At the r²SCAN level, Y2Rh (Fm-3m, No. 225) shows an E_form of -0.57 eV/atom.
At the r2SCAN+rVV10 level, Li2ScZrSb8O15N (C2, No. 5) shows a B_0 of 52 GPa.
According to r²SCAN, ReRu2Al3Ge2 (P4mm, No. 99) has an elastic shear modulus of 130 GPa and an elastic modulus (E) of 321 GPa.
At the a model fitted to full electron-phonon transport (PBEsol, on bands fitted to HSE06's) level, BN (P-6m2) (carriers: holes) shows a p-type PF_max (averaged over directions, model fitted to full electron-phonon matrix elements) of 220 μW/(cm K²).
At the r²SCAN level, KNaS (Pnma, No. 62) shows a calculated bandgap energy of 3.22 eV.
At the r²SCAN level, LiAgCdSnSe2S2 (C2, No. 5) shows a calculated bandgap energy of 1.40 eV.
According to r2SCAN+rVV10, In3AsSe3 (Cm, No. 8) has a lowest optical phonon frequency ω_opt(Γ) of 24 cm⁻¹, a highest zone-centre vibrational frequency including the LO shift of 253 cm⁻¹ and a maximum principal static relative permittivity of 18.3.
According to DD-RSH-CAM with spin-orbit coupling, rock-salt SrTe (Fm-3m, No. 225) has a calculated bandgap energy of 2.68 eV. In the lab, it shows a smallest direct gap of 3.6 eV (optical spectroscopy).
According to r²SCAN, BeGa2O4 (I-42d, No. 122) (temperature: 300) has a lattice thermal conductivity along the most conductive direction at 300 K (BTE, r2SCAN) of 26.37 W/m·K, an isotope-pure κ_ph at T = 300 K, averaged over directions (BTE, r2SCAN) of 25.40 W/m·K, a four-phonon scattering rate of heat-carrying phonons normalized to their total rate at 300 K (Boltzmann equation, r2SCAN functional) of 3.2 %, a phonon MFP at 50% of cumulative κ_L at 300 K from the Boltzmann transport equation with r2SCAN of 93.8 nm, a BTE-calculated LTC along the a axis at 300 K using r2SCAN of 24.23 W/m·K and a κ_ph(300 K) parallel to b from the Peierls–Boltzmann equation at the r²SCAN level of 24.23 W/m·K.
At the r2SCAN+U level, Mg2Zn3Ti5O15 (Cc, No. 9) (remark: without LO-TO splitting) shows a highest optical phonon frequency at Γ of 794 cm⁻¹.
According to r²SCAN, the (1 1 0) MnFeNi2B4 surface (Imm2, No. 44) has a WF of 5.17 eV.
According to r²SCAN, NaCaLa6Al12Th8Si12O20 (R-3m, No. 166) has an average volume per atom of 18.1 Å³ per atom.
According to r2SCAN+rVV10, InGa2Se4 (P-3m1) has a net spin moment of 0.00 μ_B/atom.
According to r²SCAN, ordered Hf0.5Zr0.5Cu (P1, No. 1) has an average volume per atom of 17.0 Å³ per atom.
According to r2SCAN+rVV10, Na4CdP2 (P2_1/m, No. 11) has a density ρ of 2.86 g/cm3, an energy above the lowest-energy combination of other phases of 4 meV/atom and an atomisation energy per atom of 2.30 eV/atom.
At the r2SCAN+rVV10 level, CoAsTe (P2_1/c, No. 14) shows a density ρ of 7.94 g/cm3, an energy above the lowest-energy combination of other phases of -3 meV/atom and an atomisation energy per atom of 3.77 eV/atom.